First-principles data

InGaAl2N4 (No. 6) (m/n superlattice, m = 2, n = 2) was studied in DFT-PBE, where its volume per atom equals 12.2 Å3/atom.
Within DFT-PBE, CuPt-type In0.5Ga0.5P is found to have a volume per atom of 23.6 Å3/atom.
Within rev-vdW-DF2, Sn4SSe3 (Pm) is found to have a volume per atom of 26.6 Å3/atom.
Within PET-OMAD-S (machine-learned potential), Ta6SnSb (No. 200) (m/n superlattice, m = 1, n = 1) is found to have a volume per atom of 18.0 Å3/atom.
Ba2Ag2BiAs (No. 164) (m/n superlattice, m = 2, n = 2) was studied in PET-MAD-S 1.6 (machine-learned potential), where its volume per atom equals 30.6 Å3/atom.
Within PET-OMAD-S (machine-learned potential), Au3CuSn4 (No. 10) is found to have a volume per atom of 21.5 Å3/atom.
Within rVV10, ordered W0.5Mo0.5Se2 (No. 187) is found to have a volume per atom of 21.4 Å3/atom.
As measured, Pt (Fm-3m) has a volume of 15.08 Å³/atom (diffraction). Within revPBE, Pt is found to have a volume per atom of 15.8 Å3/atom.
HfZrTiSnO8 (No. 3) (m/n superlattice, m = 1, n = 1) was studied in SevenNet-l3i5+D3(BJ) (machine-learned potential), where its volume per atom equals 13.6 Å3/atom.
Within GFN1-xTB (tight binding), Ga4P3N (No. 38) is found to have a volume per atom of 20.3 Å3/atom.
In the lab, CuAlSe2 (I-42d) shows a volume of 21.54 Å³/atom (diffraction). Within PET-MAD-S 1.6 (machine-learned potential), chalcopyrite CuAlSe2 (I-42d) is found to have a volume per atom of 21.6 Å3/atom.
In experiments on Nb3Pt (Pm-3n), the volume is 16.96 Å³/atom (diffraction). Within DFT-PBEsol, A15 Nb3Pt (No. 223) is found to have a volume per atom of 16.9 Å3/atom.
Within PET-OMat-S (machine-learned potential), Nb4CN2 (No. 119) is found to have a volume per atom of 12.4 Å3/atom.
ordered Hf2.5Ti2.5Nb (No. 7) (m/n superlattice, m = 2, n = 2) was studied in DFT-PBE, where its volume per atom equals 19.6 Å3/atom.
SbTaC2 (No. 186) was studied in r2SCAN+D3(BJ), where its volume per atom equals 18.4 Å3/atom.
MgSc2O4 (I4/mmm) was studied in MACE-MPA-0 (machine-learned potential), where its volume per atom equals 11.1 Å3/atom.
ordered Cd0.5Zn0.5O (No. 26) was studied in SevenNet-l3i5 (machine-learned potential), where its volume per atom equals 14.6 Å3/atom.
PbBrCl (P-421m) (2 + 2 superlattice) was studied in DFT (LDA), where its volume per atom equals 33.3 Å3/atom.
Zn2PI (No. 160) was studied in SevenNet-l3i5 (machine-learned potential), where its volume per atom equals 26.4 Å3/atom.
Within rSCAN, PtAu (P4/mmm) (1 + 1 superlattice) is found to have a volume per atom of 16.4 Å3/atom.
Within DFT (LDA), Ti2Pt2SiGe (No. 115) (m/n superlattice, m = 1, n = 1) is found to have a volume per atom of 16.7 Å3/atom.
Within DFT (LDA), Ge4SSe2Te (No. 6) is found to have a volume per atom of 22.1 Å3/atom.
In the lab, GaP (F-43m) shows a volume of 20.24 Å³/atom (diffraction). zinc-blende GaP (F-43m) was studied in PBEsol+D3(BJ), where its volume per atom equals 20.1 Å3/atom.
Within PET-MAD-S 1.6 (machine-learned potential), ordered Ba0.5Sr0.5Cl2 (No. 59) (m/n superlattice, m = 2, n = 2) is found to have a volume per atom of 30.7 Å3/atom.